DFT results

Calculations on Ti2GeWN6 (space group P21/m) with r²SCAN yield a formation energy from the elements of -0.97 eV/atom.

Calculations on CoTa<sub>2</sub>S<sub>6</sub> (space group Pm) with r²SCAN+rVV10 yield a formation energy from the elements of -0.97 eV/atom.

Calculations on Sn<sub>2</sub>VO<sub>4</sub>F (space group P2<sub>1</sub>/c) with r²SCAN+rVV10 yield a formation energy from the elements of -2.20 eV/atom.

With GGA-PBEsol, we obtain for cubic perovskite KTaO<sub>3</sub> a formation energy from the elements of -2.74 eV/atom. Measurements on KTaO3 (Pm-3m) find a formation enthalpy of -1408 kJ/mol (perovskite, powder, calorimetry).

Calculations on TiZnSn<sub>6</sub> (space group P3) with r²SCAN yield a formation energy from the elements of -0.04 eV/atom.

With r²SCAN+rVV10, we obtain for ZrSbAs (space group C2/m) a formation energy from the elements of -0.77 eV/atom.

With r²SCAN, we obtain for Mn<sub>5</sub>Ge (space group Cmmm) a formation energy from the elements of -0.09 eV/atom.

With r²SCAN+rVV10, we obtain for Pt<sub>2</sub>Se (space group P2<sub>1</sub>/m) a formation energy from the elements of -0.18 eV/atom.

Calculations on RhZrTe<sub>4</sub> (space group P2<sub>1</sub>/m) with r²SCAN+rVV10 yield a formation energy from the elements of -0.73 eV/atom.

With r²SCAN+rVV10, we obtain for Zn<sub>3</sub>NiTe<sub>5</sub> (space group Cmcm) a formation energy from the elements of -0.20 eV/atom.

With r²SCAN, we obtain for Sr<sub>2</sub>ZnGe (space group P2<sub>1</sub>/m) a formation energy from the elements of -0.51 eV/atom.

With HSE06+D3, we obtain for (CH<sub>6</sub>N<sub>3</sub>)(H<sub>2</sub>AsO<sub>4</sub>) (space group P2<sub>1</sub>/c) a formation energy from the elements of -0.74 eV/atom.

With r²SCAN, we obtain for LaNbO<sub>3</sub> (space group Pnma) a formation energy from the elements of -3.06 eV/atom.

With r²SCAN+U+rVV10, we obtain for CoMoF<sub>7</sub> (space group Cmmm) a formation energy from the elements of -2.37 eV/atom.

Calculations on Ca<sub>2</sub>La<sub>3</sub>Ge<sub>5</sub> (space group P2<sub>1</sub>/c) with r²SCAN yield a formation energy from the elements of -0.86 eV/atom.

With r²SCAN+U+rVV10, we obtain for V(AsO<sub>4</sub>)F (space group P4<sub>1</sub>) a formation energy from the elements of -1.95 eV/atom.

Calculations on Al<sub>2</sub>NbVTe<sub>6</sub> (space group P-1) with r²SCAN+rVV10 yield a formation energy from the elements of -0.50 eV/atom.

Calculations on Cu<sub>3</sub>Zn<sub>2</sub>O<sub>5</sub> (space group P-4m2) with r²SCAN yield a formation energy from the elements of -1.08 eV/atom.

Calculations on Ag<sub>2</sub>InSbO<sub>6</sub> (space group Pn-3) with r²SCAN+rVV10 yield a formation energy from the elements of -1.11 eV/atom.

With r²SCAN, we obtain for CoGaAl2 (space group Pnma) a formation energy from the elements of -0.28 eV/atom.

Calculations on Na<sub>2</sub>Ni<sub>2</sub>(SO<sub>4</sub>)<sub>3</sub> (space group C2/c) with r²SCAN+U yield a formation energy from the elements of -1.70 eV/atom.

With r²SCAN+rVV10, we obtain for Ru<sub>3</sub>Te<sub>5</sub> (space group C2/c) a formation energy from the elements of -0.25 eV/atom.

With r²SCAN, we obtain for SrZnTe<sub>2</sub> (space group P2<sub>1</sub>2<sub>1</sub>2<sub>1</sub>) a formation energy from the elements of -1.15 eV/atom.

With r²SCAN+rVV10, we obtain for TiMn<sub>3</sub>RuP<sub>4</sub> (space group P2<sub>1</sub>/m) a formation energy from the elements of -0.72 eV/atom.